Computed values

CdMnCr4S8 (F-43m) was studied in r2SCAN, where its calculated bandgap energy equals 1.20 eV.

Cu2C5NH12Br3 (P-1) was studied in HSE06, where its calculated bandgap energy equals 3.73 eV.

Measurements on In2S3 (I41/amd) find a band gap of 2.12 eV (powder, optical characterisation). Within HSE06, rhombohedral indium sulfide (R-3m, #166) is found to have a calculated bandgap energy of 1.45 eV.

cubic Cs<sub>2</sub>Pb<sub>2</sub>Se<sub>3</sub> (I2<sub>1</sub>3, #199) was studied in G0W0 with spin-orbit coupling, where its calculated bandgap energy equals 1.67 eV.

Experiment gives Zn3In2O6 (lamellar, wurtzite-type ZnO slabs interspersed with InO3 lamella, R-3m) a band gap of 2.6 eV. Within HSE06, triclinic Zn<sub>3</sub>In<sub>2</sub>O<sub>6</sub> (P1, #1) is found to have a calculated bandgap energy of 2.43 eV.

Ag3TeS (P21/c) was studied in HSE06, where its calculated bandgap energy equals 0.00 eV.

triclinic ScGa<sub>17</sub>O<sub>18</sub>(AsO<sub>4</sub>)<sub>6</sub> (P1, #1) was studied in r2SCANh, where its calculated bandgap energy equals 4.47 eV.

Within r2SCAN+rVV10, orthorhombic Ba<sub>5</sub>P<sub>4</sub> (Cmce, #64) is found to have a calculated bandgap energy of 1.12 eV.

Measurements on Cd0.25Zn0.75S (alloy, P63mc) find a band gap of 3.2 eV (film, optical absorption). tetragonal ordered Cd<sub>0.25</sub>Zn<sub>0.75</sub>S (I-42m, #121) was studied in HSE06, where its calculated bandgap energy equals 2.89 eV.

Experimentally, ZnSnAs2 (I-42d) has a band gap of 0.73 eV (chalcopyrite, at Γ). chalcopyrite zinc tin arsenide (start: r²SCAN) was studied in GW (G0W0@r2SCAN), where its calculated bandgap energy equals 0.67 eV.

trigonal LaGaTeO<sub>6</sub> (P-31c, #163) was studied in HSE06, where its calculated bandgap energy equals 5.28 eV.

Within HSE06, tetragonal ordered PbZr<sub>0.5</sub>Ti<sub>0.5</sub>O<sub>3</sub> (P4mm, #99) is found to have a calculated bandgap energy of 3.48 eV.

Within HSE06, orthorhombic Cs<sub>2</sub>(NO<sub>2</sub>)(NO<sub>3</sub>) (Ima2, #46) is found to have a calculated bandgap energy of 4.19 eV.

Within HSE06, triclinic Ba<sub>7</sub>Zn<sub>8</sub>Hf(CO<sub>3</sub>)<sub>8</sub>F<sub>16</sub> (P1, #1) is found to have a calculated bandgap energy of 3.43 eV.

zircon-type thorium germanate was studied in HSE06, where its calculated bandgap energy equals 5.82 eV.

As measured, Cu2V2O7 (C2/c) has a band gap of 1.91 eV (optical absorption edge). Within r2SCAN+U+rVV10, β-copper pyrovanadate is found to have a calculated bandgap energy of 2.09 eV.

Within r2SCANh, tetragonal Pb<sub>9</sub>Zr<sub>4</sub>Ti<sub>3</sub>O<sub>24</sub> (I4mm, #107) (treated as non-magnetic) is found to have a calculated bandgap energy of 3.35 eV.

monoclinic In<sub>3</sub>AsSe<sub>3</sub> (Cm, #8) was studied in HSE06, where its calculated bandgap energy equals 0.91 eV.

Within G0W0 with spin-orbit coupling, CsVOF4 (Pnma) is found to have a calculated bandgap energy of 7.13 eV.

orthorhombic GeAsSe (Pnna, #52) was studied in G0W0 with spin-orbit coupling, where its calculated bandgap energy equals 2.52 eV.

orthorhombic Y<sub>2</sub>HgTe (Cmcm, #63) was studied in HSE06, where its calculated bandgap energy equals 0.00 eV.

Within HSEsol, tetragonal CuZn<sub>2</sub>AlTe<sub>4</sub> (I-42m, #121) is found to have a calculated bandgap energy of 2.21 eV.

monoclinic LiMn<sub>2</sub>I<sub>6</sub> (C2/m, #12) was studied in HSE06, where its calculated bandgap energy equals 0.00 eV.

orthorhombic MnSI (Pmmn, #59) was studied in HSE06, where its calculated bandgap energy equals 0.00 eV.